Simulation summary

| formula | space group | system | measured | theory | calculated energy band gap [eV] |
|---|---|---|---|---|---|
| HgLiFrTeSe | C2221, No. 20 | - | - | HSE06 | 1.50 |
| Zr3Lu | P-6m2, No. 187 | - | - | HSE06 | 0.00 |
| TiKCsF6 | P312, No. 149 | - | - | PBEsol | 5.10 |
| TaAu | P4/nmm | +2.4% uniaxial strain along [100] | - | SCAN | 0.00 |
| BiLuO3 | R-3, No. 148 | at p = 4 GPa | - | WC | 2.45 |
| AlSrNaH6 | F-43m, No. 216 | strained +1.5% in shear between [001] and [110] | - | r²SCANh | 3.80 |
| wurtzite InP | - | strained +3% in shear between [11-20] and [0001] | InP (P63mc): band gap = 1.42 eV (nanostructure, 300 K, photoluminescence) | HSE06 | 1.38 |
| KGeO6I | P312, No. 149 | ε_[1-100] = +1.2%, uniaxial | - | PBEsol0 | 5.63 |
| CrTa3 | P4/mmm, No. 123 | (100)-plane biaxial strain: -2% | - | HSE06 | 0.00 |
| ZnCaSrTeO6 | Cm, No. 8 | - | - | r2SCAN | 2.67 |
| ordered MgCl1.5Br0.5 | Pmm2, No. 25 | - | - | TPSSh | 5.23 |
| Zn5Mg2Se7 | R3m, No. 160 | using the Mg2Zn5S7 cell parameters | - | CAM-B3LYP | 5.90 |
| LiNaKSb | R3m, No. 160 | - | - | HSE06 | 0.75 |
| GaPdLaCa | F-43m, No. 216 | - | - | PBEsol+DMFT | 0.00 |
| IrTaGe | F-43m, No. 216 | - | band gap = 1.64 eV (cubic half-Heusler (LiAlSi-type), ceramic, 300 K, UV-vis diffuse reflectance) | mBJ | 1.10 |
| In3Ir3ZrHf2Mg3 | Imm2, No. 44 | - | - | HSE06 | 1.15 |
| Pt2VS5Se | P3m1, No. 156 | - | - | TM | 0.00 |
| InAg3Sr2 | Cm, No. 8 | at p = 1 GPa | - | HSE06 | 0.00 |
| InSb3Se3Te3 | Pm, No. 6 | - | - | rVV10 | 0.00 |
| Li4AgI5 | R3m | - | - | HSE06 | 3.70 |
| Ga3Os | P42/mnm, No. 136 | - | - | HSE06 | 1.18 |
| Al3Cd3Sb3SO2 | Cm, No. 8 | - | - | HSEsol | 0.00 |
| pyrite-type ZnO2 | - | (110)-plane biaxial strain: -0.5% | ZnO2 (Pa-3): band gap = 4.6 eV (nanostructure, optical absorption) | PBEsol | 2.21 |
| CuLa3Ge3 | Imm2, No. 44 | - | - | r2SCAN | 0.00 |